[PET-MAD-S 1.6 (machine-learned potential)] ordered chalcopyrite zinc tin diphosphide: formation energy = -0.28 eV/atom [experiment: formation enthalpy -86.6 kJ/mol]
[CHGNet 0.3.0+D3(BJ) (machine-learned potential)] AuO2F6 in P-1, at 4 GPa: volume = 12.2 Å³/atom [experiment: AuO2F6 (P-1) at ambient pressure: volume 13.27 Å³/atom (diffraction)]
[evGW@r2SCAN] H₂HgNCl in Pmma: theoretical band gap = 5.47 eV
[r²SCAN] Pb2AuI7 in P-1 (remark: doubtful): mean electronic relative permittivity = 6.902, long-wavelength refractive index (mean over directions) = 2.627
[GGA-PBEsol] TaAu5 in C2/m (remark: without LO-TO splitting): highest zone-center phonon = 162 cm-1
[HSE] GaAl4P4Bi in R3m: theoretical band gap = 0.00 eV
[r²SCAN] intermetallic HfPt in Pmma: density of states within about 0.2 eV of the Fermi level = 0.626 states/eV per atom, mean Fermi velocity = 4.565 10⁵ m/s
[GGA-PBEsol] Pb2Sn2S3Se in R-3m, -3% uniaxial strain along [0001] (remark: without LO-TO splitting): highest zone-center phonon = 231 cm-1
[BLYP] intermetallic AgCu₂Al in P4/mmm: density of states within about 0.2 eV of the Fermi level = 0.301 states/eV per atom, mean Fermi velocity = 10.79 10⁵ m/s
[r²SCAN] CdBe₅S₄Te₂ in P3m1: electron effective mass = 0.50 m_e
[revTPSS] intermetallic HfOsCoGa in F4̄3m, using the HfFeCoGa cell parameters: density of states within about 0.2 eV of the Fermi level = 0.172 states/eV per atom, mean Fermi velocity = 2.589 10⁵ m/s, largest spin moment on one atom = 0.000 μB
[r2SCAN+D3(BJ)] HfNb₃S₆Te₂ in P3m1: density of states within about 0.4 eV of the Fermi level = 0.593 states/eV per atom
[GGA-PBEsol] LiCaN (lithium calcium nitride) in P4₂/mmc: electron effective mass = 0.28 m_e
[GGA-PBEsol] LuTi2Al3Ga in Fmm2: density of states within about 0.4 eV of the Fermi level = 0.875 states/eV per atom, shear modulus (Hill average) = 68.74 GPa, Young's modulus (Hill average) = 169.0 GPa, highest zone-centre vibration of the computed cell = 382.1 cm⁻¹, energy of mixing from LuTi2Ga4 and LuTi2Al4 in the I4/mmm structure = -3.414 meV/atom, Poisson's ratio (Hill average) = 0.229
[GGA-PBEsol] rhombohedral double perovskite Ba₂BiTaO₆, at 15 GPa: theoretical band gap = 2.14 eV [experiment: Ba2BiTaO6 (R-3): band gap 3.2 eV (film, 40 nm, optical absorption)]
[MACE-MPA-0 (machine-learned potential)] La2Rh3Ni in R-3m: bulk modulus = 122 GPa
[GGA-PBEsol] aluminum orthoniobate in Cmmm, -3% axial strain in the [100] direction: energy relative to the unstrained cell = 18.30 meV/atom, uniaxial stress, positive in tension = -18.98 GPa
[WC] TiNbCoSi₂ (titanium niobium cobalt silicide) in I4̄m2: density of states within about 0.2 eV of the Fermi level = 0.865 states/eV per atom, spin polarisation near the Fermi level = 6.64 %, largest spin moment on one atom = 1.095 μB
[GGA-PBEsol] intermetallic BaMgIn₃ in I4̄m2, ε_biax = +1% in the (001) plane: volume = 28.9 Å³/atom
[HSE] dipotassium diselenide in Cmce: theoretical smallest direct gap = 2.625 eV
[PET-MAD-S 1.6 (machine-learned potential)] intermetallic Zr₂PtAu in P4/mmm (remark: doubtful: it relaxed to a cell whose proportions differ from the given one's by over 8%; without LO-TO splitting): highest zone-center phonon = 208 cm-1
[GGA-PBEsol] MgZr₃Au₂NiAl₂ in Amm2: elastic Debye temperature = 330.8 K
[r²SCAN] YTi3 in Cmcm: density of states within about 0.2 eV of the Fermi level = 0.938 states/eV per atom
[PET-OMAD-S (machine-learned potential)] magnesium germanium nitride in R3̄m, -1% axial strain in the [112̄0] direction: mean lattice thermal conductivity at 300 K = 21.32 W/(m K), lattice thermal conductivity across the c axis at 300 K = 23.53 W/(m K), lattice thermal conductivity along the c axis at 300 K = 16.92 W/(m K), mean lattice thermal conductivity at 300 K with a single isotope of each element = 22.67 W/(m K)
[r²SCAN] Lu₂ZrN₃ (lutetium zirconium nitride) in P3̄m1: resistivity times mean free path, ρλ (along c) = 35.86 10⁻¹⁶ Ω m²
[r²SCAN] intermetallic Y₃Au₂In in P4/mmm, ε_biax = -1% in the (100) plane: volume = 24.1 Å³/atom
[GGA-PBEsol] Hf₂CoPdGe₂ (hafnium cobalt palladium germanide) in P3m1: elastic constant C33 = 216.5 GPa, elastic constant C44 = 86.17 GPa, Drude plasma energy (mean over directions) = 2.444 eV, Drude plasma energy (in the basal plane) = 2.836 eV, Drude plasma energy (along c) = 1.356 eV, resistivity times mean free path, ρλ (mean over directions) = 23.68 10⁻¹⁶ Ω m²
[GGA-PBEsol] MgHf2Pt2 in Immm: resistivity at 300 K = 45.1 μΩ cm
[r²SCAN] Ti4RuIrSi4 in C2/m: volume = 14.7 Å³/atom
[r²SCAN] K₄Na₂Li₂TeSe₃ in Fmm2: theoretical band gap = 2.86 eV
[MACE-MPA-0+D3(BJ) (machine-learned potential)] Y2ZnSnN4 in Pm: shear modulus (Hill average) = 26.62 GPa, Young's modulus (Hill average) = 72.24 GPa, Poisson's ratio (Hill average) = 0.357, longitudinal speed of sound in a polycrystal = 4.664 km/s, transverse speed of sound in a polycrystal = 2.199 km/s, elastic Debye temperature = 293.9 K
[PET-OMat-S+D3(BJ) (machine-learned potential)] Sc₂GaAl₃P₆ (scandium gallium aluminum phosphide) in P31m: elastic constant C44 = 19.77 GPa, highest zone-centre vibration of the computed cell = 403.6 cm⁻¹, Poisson's ratio (Hill average) = 0.373, longitudinal speed of sound in a polycrystal = 6.298 km/s, transverse speed of sound in a polycrystal = 2.835 km/s, elastic Debye temperature = 340.1 K